DFT results

Co2AuCuN (space group P4/mmm) was studied in PET-OMat-S (machine-learned potential) (remark: not the ground state), where its E_form equals 0.05 eV per atom. Within HSE06+D3, RuO4 (space group C2/c) (+1% biaxial strain in the (001) plane) is found to have a maximum first-shell O–neighbour separation r_max of 1.670 Å and an out-of-plane strain normal to (001) of -0.492 %. Within PET-OMAD-S (machine-learned potential), GaAl6Sb4As3 (space group R3m) (+3% biaxial strain in the (0001) plane) is found to have a ΔE vs. the undeformed cell of 16.67 meV atom⁻¹ and a mean biaxial stress (tension positive) of 3.257 GPa. Within DFT-r2SCAN, Ir2Rh3Ag (space group P3m1) (-1.5% uniaxial strain along [0001]) is found to have a V/N of 14.4 Å³/atom. Within TASK, C1 Ga1 Mn1 Nb1 (space group P-6m2) is found to have an electronic DOS in a window of about ±0.2 eV centered on the Fermi energy of 0.404 states/eV per atom, an electron spin polarization in an energy window around EF of 4.16 % and a largest local magnetic moment (spin contribution) of 2.911 μB. C1 Mn2 Sb1 (space group P63/mmc) was studied in DFT-PBEsol, where its magnetic moment per atom equals 0.98 μB per atom. Mg1 Mn7 S4 Se4 (space group P3m1) (constrained to the MgZn7S4Se4 lattice) was studied in DFT-r2SCAN, where its average distance from each atom to its closest neighbor equals 2.387 Å and its average of the 4 shortest interatomic distances from the Mn site equals 2.415 Å. LiLuO2 (space group I41/amd) (+1.5% biaxial strain in the (110) plane) was studied in DFT (LDA), where its average electron effective mass equals 0.42 m_e. Within EAM (force field), Al2 Fe1 Pt1 (space group P4/mmm) is found to have a V/N of 14.0 Å³/atom. F6 Sc1 Tl1 (space group R-3) was studied in DFT-PBEsol, where its V/N equals 15.8 Å³/atom. C2 Cr3 Hf1 N2 (space group R-3m) was studied in DFT (LDA) (remark: not the ground state), where its electronic DOS in a window of about ±0.2 eV centered on the Fermi energy equals 0.855 states/eV per atom, its electron spin polarization in an energy window around EF equals 20.29 % and its largest local magnetic moment (spin contribution) equals 1.978 μB. Ag4 Pt4 Sc1 Y3 (space group Cm) was studied in DFT-r2SCAN, where its unit cell dimension a equals 9.047 Å, its length of lattice vector b equals 11.12 Å, its unit-cell parameter c equals 5.244 Å, its crystal density equals 10.64 g/cm3, its average distance from each atom to its closest neighbor equals 2.806 Å and its lattice angle β of the conventional cell equals 115.6 degrees. Ba1 Ga5 Ir2 (space group Immm) (shear strain of +4.5% between the [001] and [100] directions) was studied in r²SCAN+D3(BJ), where its electronic DOS in a window of about ±0.2 eV centered on the Fermi energy equals 0.404 states/eV per atom, its ΔE vs. the undeformed cell equals 4.037 meV atom⁻¹ and its τ equals 1.441 GPa. Within AM05, Au4 Ga3 Zr2 (space group C2/m) is found to have an electronic DOS in a window of about ±0.2 eV centered on the Fermi energy of 0.402 states/eV per atom. Within DFT-PBEsol, Co1 Cu2 In2 Pt1 Zr2 (space group P-4m2) is found to have a C13 of 141.0 GPa, a C33 of 186.6 GPa, a C44 of 71.14 GPa, a largest local magnetic moment (spin contribution) of 0.242 μB, an isotropic Poisson ratio (VRH) of 0.363 and a polycrystalline longitudinal sound velocity of 4.606 km s⁻¹. Hf2 N2 Se1 (space group P63/mmc) was studied in BEEF-vdW, where its C33 equals 253.6 GPa, its C44 equals 74.71 GPa, its isotropic Poisson ratio (VRH) equals 0.303, its polycrystalline longitudinal sound velocity equals 4.986 km s⁻¹, its transverse sound velocity vt of the polycrystalline aggregate equals 2.651 km s⁻¹ and its elastic-constant Debye temperature TD equals 356.6 K. Ca1 In1 Sn1 (space group P63/mmc) (pressurized to 2 GPa) was studied in DFT (LDA), where its electronic DOS in a window of about ±0.2 eV centered on the Fermi energy equals 0.343 states/eV per atom. Cd2 Hg1 Mg3 Se6 (space group P3m1) (pressurized to 2 GPa) was studied in DFT-r2SCAN, where its V/N equals 26.7 Å³/atom. Br1 O1 Sb1 (space group P4/nmm) (+1.5% isotropic strain within the (001) plane) was studied in r²SCAN+rVV10, where its V/N equals 20.0 Å³/atom. Within DFT-PBEsol, O3 Sn1 Zn1 (space group P4/mbm) (remark: doubtful) is found to have a mean high-frequency relative permittivity of 5.949 and an isotropically averaged refractive index n(λ → ∞) of 2.439. Ge1 Re3 (space group Pm-3n) was studied in DFT-r2SCAN, where its E_form equals 0.51 eV per atom. Within DFT-r2SCAN, Ag1 Au1 Na2 Se2 (space group P-6m2) is found to have an E_form of -0.67 eV per atom. Cd2 Mg1 Te6 Zn3 (space group P3m1) was studied in evGW0@PBEsol, where its calculated VBM–CBM gap equals 1.91 eV. Within DFT-r2SCAN, Ag2 Ge3 Hg1 Yb3 (space group Imm2) is found to have a V/N of 21.1 Å³/atom. Al6 Ga2 Mn1 (space group P-62m) was studied in mBEEF (remark: doubtful), where its electronic DOS in a window of about ±0.2 eV centered on the Fermi energy equals 0.296 states/eV per atom. Within DFT-r2SCAN, Lu1 O1 Sn1 (space group P4/nmm) is found to have an electronic DOS in a window of about ±0.2 eV centered on the Fermi energy of 0.184 states/eV per atom. Within PET-OMat-S (machine-learned potential), Al1 Ir1 Y1 (space group P-62m) is found to have an E_form of -0.93 eV per atom. Ni2 Si2 U1 (space group P4/nmm) was studied in PET-OMat-S (machine-learned potential), where its Voigt–Reuss–Hill shear modulus equals 62.64 GPa, its Hill-averaged Young's modulus equals 164.5 GPa, its C11 equals 224.7 GPa, its C12 equals 89.00 GPa, its C13 equals 123.4 GPa and its C33 equals 200.2 GPa. rhombohedral Ba2BiTaO6 (pressurized to 3 GPa) was studied in HSE06@PBE, where its calculated direct band gap equals 3.618 eV. In experiments on Ba2BiTaO6 (R-3), the band gap is 3.2 eV (film, 40 nm, optical absorption). Within CHGNet 0.3.0 (machine-learned potential), O5 Os2 P1 (space group I41/amd) (remark: without LO-TO splitting) is found to have a highest optical phonon frequency at Γ of 822 cm^-1. Al2 Ir2 Mn1 Pd1 Ti2 (space group P-4m2) was studied in DFT-PBEsol, where its V/N equals 13.7 Å³/atom. C1 O1 S1 (space group R3m) was studied in DD-r²SCANH, where its calculated direct band gap equals 8.830 eV.